Calculations on the (010) surface of Mg2SnS3 (Immm) (11.0 Å film) with HSE06 yield a theoretical band gap of 2.34 eV.
Calculations on a (110)-oriented surface of zinc(II) selenide (ZnSe) (12.0 Å film) with r2SCAN yield a theoretical band gap of 2.31 eV. In experiments on bulk ZnSe (cubic, F-43m), the band gap is 2.8 eV.
With HSE06, we obtain for a 2D sheet of Lu1 Nb1 S6 (Pm) (1 layer) a theoretical band gap of 0.00 eV.
Calculations on the (001) surface of Pd (Fm-3m) (15.5 Å film) with PW91 yield a theoretical band gap of 0.00 eV. As measured, bulk Pd (Fm-3m) has a band gap of 0 eV (a metal, no gap).
Calculations on γ-TeO2 (P212121) with HSE03 yield a theoretical band gap of 3.80 eV. As measured, TeO2 (P41212) has an optical gap of 3.69 eV (from a Tauc plot for an indirect gap, at room temperature, by diffuse reflectance, on a powder).
Calculations on a (11-20)-oriented C1 Mo1 W1 surface (R3m) (6.0 Å film) with optB88-vdW yield a theoretical band gap of 0.00 eV.
With PBEsol+D3, we obtain for beta-silicon nitride a theoretical band gap of 4.07 eV. As measured, Si3N4 (amorphous) has a band gap of 5.0 eV (298 K).
With PBEsol, we obtain for the (010) surface of In3AlGa2P3As3 (Cm) (6.1 Å film) a theoretical band gap of 0.42 eV.
With PBE, we obtain for a (100)-oriented ordered Ta0.5Nb0.5C surface (C2/m) (11.0 Å film) a theoretical band gap of 0.00 eV.
Calculations on a 2D sheet of Nb1 S4 V1 (Pm) (1 layer) with PBE+D3(BJ) yield a theoretical band gap of 0.00 eV.
Calculations on the (010) surface of HfZrS4 (P21/m) (3.8 Å film) with GLLB-SC yield a theoretical band gap of 3.38 eV.
Calculations on a (100)-oriented ordered Zr0.5Ti0.5O2 surface (I-4m2) (5.9 Å film) with HSEsol yield a theoretical band gap of 4.11 eV. Measurements on bulk Zr0.5Ti0.5O2 (alloy, Pbcn) find a band gap of 3.65 eV (diffuse reflectance at room temperature).